Calculated properties

Crystal & Symmetry & Theory & Calculated bandgap [eV] & experiment \\
\hline
Tl2Se & I422 & r2SCAN+rVV10 & 0.00 & - \\
GeSe & Cmcm, #63 & DFT-HSE06 & 0.79 & GeSe (Pnma): band gap = 1.08 eV (powder, optical reflectance) \\
Na₂CdTiS₄ & I4̄, #82 & r2SCAN+rVV10 & 2.14 & - \\
LaOBr₃ & Cmc2₁, #36 & r2SCAN+rVV10 & 1.67 & - \\
LiMgZn3P3 & Cm & DFT-HSE06 & 1.87 & - \\
NaTaO2 & P63/mmc & DFT-r2SCAN & 1.83 & - \\
TlAgHgTe2 & Pnma & DFT-r2SCAN & 0.46 & - \\
NaAuSe & I4/mmm, #139 & DFT-HSE06 & 2.06 & - \\
Cs₂Na₂H₃F & P4/nmm, #129 & DFT-HSE06 & 3.82 & - \\
BiCd₂O₂(AsO₄) & Cmc2₁, #36 & DD-r2SCANH with spin-orbit coupling & 4.67 & - \\
Hg₂TeO₄ & C2/c, #15 & r2SCAN+rVV10 & 0.00 & - \\
LiSiC & P3̄m1, #164 & DFT-HSE06 & 0.00 & - \\